Experiment gives Ni3In (P63/mmc) a formation enthalpy of -46.93 kJ/mol (298.15 K, experimental value quoted from Schmid).
Task: estimate the r²SCAN result for D019 Ni3In.
Answer: formation energy -0.06 eV per atom

Q: What does HSE give for CsRbCu2S2 (space group No. 11)?
A: The calculated band gap is 2.65 eV.

Task: estimate the r²SCAN result for Ba8IrAgAu2 (space group P2/m).
Answer: states at Fermi level with spin-orbit coupling 0.61 per eV per atom

Q: What does r²SCAN give for Cs2IrAgH6 (space group P-3m1)?
A: The electrons per atom (filled shells, H 1s) is 1.3 and the band centre from the valence band top (filled shells, H 1s) is -2.76 eV.